| Compound | Symmetry | System | Method | Remark | Result | experiment |
|---|---|---|---|---|---|---|
| ordered InP0.5Sb0.5 | #160 | - | DFT (PBEsol) | - | bulk modulus 52 GPa | - |
| HfZrN2 | P-6m2 | - | LAK | doubtful: it includes the strain energy of another functional's geometry | energy relative to the P3m1 order 1.116 meV/atom | - |
| sphalerite (ZnS) | - | -1% axial strain in the [111] direction | PET-MAD-S 1.6 (machine-learned potential) | - | volume 19.5 Å³ per atom | unstrained ZnS (F-43m): volume 20.51 Å³/atom (diffraction) |
| Ti2WCoSi4 | #6 | - | MACE-MPA-0 (machine-learned potential) | - | lowest optical phonon at the zone centre (negative if imaginary) 75.94 cm⁻¹ | - |
| HfSi | #65 | - | rSCAN | - | density of states within about 0.2 eV of the Fermi level 0.391 states/eV per atom | - |
| ordered In0.5Ga0.5Te | #187 | - | MACE-MPA-0+D3(BJ) (machine-learned potential) | - | lowest optical phonon at the zone centre (negative if imaginary) 18.28 cm⁻¹ | - |
| CrAsS4 | - | freestanding sheet, in-plane strain: +1.5%, biaxial | SCAN | not the ground state | electron affinity 5.64 eV | - |
| TiMo2 | #69 | (010) biaxial strain, ε = +1% | DFT (PBE) | - | density of states within about 0.2 eV of the Fermi level 1.087 states/eV per atom; mean Fermi velocity 4.431 10⁵ m/s; energy relative to the unstrained cell 3.145 meV/atom; mean in-plane stress, positive in tension 2.988 GPa | - |
| InBAsSb | #25 | (001) biaxial strain, ε = +1% | RPBE | - | density of states within about 0.2 eV of the Fermi level 0.450 states/eV per atom; mean Fermi velocity 6.306 10⁵ m/s; energy relative to the unstrained cell 1.159 meV/atom; mean in-plane stress, positive in tension 0.744 GPa | - |
| HfTiSi4 | Amm2 | - | DFT (PBEsol) | - | lattice constant a 3.599 Å; lattice constant b 3.583 Å; lattice constant c 13.88 Å; density 6.283 g/cm³; mean distance to the nearest neighbour 2.521 Å; shortest distance from Si to its first shell of neighbours 2.401 Å | - |
| K2Pb2Se5 | #15 | - | PET-OMat-S (machine-learned potential) | without LO-TO splitting | highest zone-center phonon frequency 213 cm⁻¹ | - |
| ordered In0.25Ga0.75N | #8 | (100) biaxial strain, ε = -0.5% | DFT-LDA | - | mean electron effective mass 0.10 electron masses | - |
| Sn5Bi | #166 | - | DFT (PBE) | - | volume 31.8 Å³ per atom | - |
| Hf2ZrNbN4 | #65 | -1.5% axial strain in the [001] direction | PET-OMAD-S (machine-learned potential) | - | volume 11.2 Å³ per atom | - |
| PtCuAl2 | #8 | - | DFT (PBE) | without LO-TO splitting | highest zone-center phonon frequency 350 cm⁻¹ | - |
| ordered CuAl0.5Ga0.5S2 | #82 | - | DFT (PBE) | doubtful | mean electronic relative permittivity 7.603; long-wavelength refractive index (mean over directions) 2.757 | - |